DFT results

PBE+D3(BJ) run on CdCl2 (cadmium dichloride) (R-3m), +2.4% biaxial strain in the (0001) plane finished: volume per atom = 25.4 Å³/atom; vs expt.: unstrained CdCl2 (R-3m): volume 24.94 Å³/atom (diffraction)
PBE0@PBE run on Mg2Sb2Sr (P-3m1), on the lattice of SrMg2Bi2 finished: theoretical smallest direct gap = 2.591 eV
GGA-PBEsol run on ordered Ta0.5Nb0.5 (Pm-3m) finished: compression modulus = 195 GPa
TPSS run on BP (boron monophosphide) (P6_3/mmc) finished: density of electronic states g(E) within roughly 0.2 eV on either side of the Fermi level = 0.264 states/eV per atom, mean magnitude of the group velocity on the Fermi surface = 10.59 10⁵ m/s
GGA-PBE run on BeS2Zn (P-4m2), +1% uniaxial strain along [100] (remark: doubtful) finished: electron band mass = 0.38 m_0
revPBE run on A15 GaNb3, on the lattice of Nb3Sb finished: density of electronic states g(E) within roughly 0.2 eV on either side of the Fermi level = 1.659 states/eV per atom
GGA-PBE run on fluorite-type platinum dialuminide (Fm-3m) finished: theoretical energy gap = 0.00 eV; vs expt.: band gap 0 eV (a metal, no gap)
SevenNet-l3i5 (machine-learned potential) run on rock-salt MgSe (Fm-3m), +3.6% shear strain between [110] and [001] finished: energy difference ΔE with respect to the unstrained lattice = 3.113 meV per atom, shear stress = 1.334 GPa
r²SCAN run on InTe (Fm-3m) finished: density of electronic states g(E) within roughly 0.2 eV on either side of the Fermi level = 0.469 states/eV per atom, mean magnitude of the group velocity on the Fermi surface = 9.663 10⁵ m/s
GGA-PBEsol run on Nb2Ru3Ti (P4/mmm) finished: (ρλ)_ab = 8.179 10⁻¹⁶ Ω m², (ρλ)_c = 6.754 10⁻¹⁶ Ω m², isotropic Poisson ratio (VRH) = 0.360, aggregate compressional wave velocity VP = 5.948 km s⁻¹, speed of sound (shear waves, polycrystal) = 2.782 km s⁻¹, Debye temperature from elastic constants = 378.1 K
PET-OMat-S (machine-learned potential) run on VMoSi (F-43m) (remark: without LO-TO splitting) finished: highest phonon wavenumber at q = 0 (without LO–TO splitting) = 255 cm⁻¹
GGA-PBEsol run on Al3Rh (Pm-3m) (remark: without LO-TO splitting) finished: highest phonon wavenumber at q = 0 (without LO–TO splitting) = 370 cm⁻¹